Simulation summary

[HSE06] lead molybdate (space group #88), at 16 GPa: atomic volume = 12.9 Å³ per atom; vs observed: PbMoO4 (I41/a) at ambient pressure: volume 14.88 Å³/atom (diffraction)
[HSE06] CaGa2SSe3 (space group #1): effective mass of electrons = 0.26 m_e
[r2SCAN] V3Mn5Co3Zn (space group #156) (remark: doubtful: the cells may be in different spin or electronic states, so their differences needn't come from the stated change): spin polarization near EF = -7.88 %
[HSE06@PBE] CsSrH3 (space group #221): calculated direct gap Eg,dir = 3.792 eV
[PBEsol] MnCu3Te4 (space group P-43m): ρ = 6.632 g/cm³, mean distance to the closest neighbouring atom = 2.531 Å, a-axis length = 5.742 Å, mean first-shell distance at the Cu site = 2.572 Å
[PET-OMat-S (machine-learned potential)] Zr3CrSe6 (space group #148): frequency of the lowest Γ-point optical mode (negative values denote imaginary frequencies) = 107.2 cm-1
[r2SCAN] Au2CuSn (space group #225), at 4 GPa (remark: without LO-TO splitting): top zone-centre optical mode = 132 cm-1
[r²SCAN+D3(BJ)] Pb4H6Cl10Si4 (space group #2), uniaxial [100] strain of -1.2%: strain energy per atom = 0.191 meV/atom, tension-positive uniaxial stress = -0.180 GPa
[LDA] TiHfCr (space group #74): near-Fermi-level density of states (DOS, window half-width ≈ 0.2 eV) = 1.592 states/eV per atom
[LDA] ZrSn3SSe7 (space group P3m1): calculated Eg = 0.17 eV
[r2SCAN] Zr5TaRu8Ga2 (space group #10), +0.8% (100) biaxial strain: distance from Ta to its farthest first-shell neighbor = 2.744 Å, out-of-plane strain normal to (100) = -0.735 %
[PET-MAD-S 1.6 (machine-learned potential)] Sc6BC (space group #10), -0.8% (001) biaxial strain: atomic volume = 20.2 Å³ per atom
[r2SCAN] Li2ScInS4 (space group #17): effective mass of electrons = 0.59 m_e
[SevenNet-l3i5 (machine-learned potential)] LiAlTi2O6 (space group Pmm2) (remark: doubtful: it relaxed to a cell whose proportions differ from the given one's by over 8%): frequency of the lowest Γ-point optical mode (negative values denote imaginary frequencies) = -115.7 cm-1
[PBEsol] Ca2Pd3AgGa4 (space group P-4m2), +0.5% biaxial strain in the (001) plane (remark: doubtful): strain energy per atom = 0.109 meV/atom
[PBEsol] Sc3In (space group Pm-3m): K0 = 67 GPa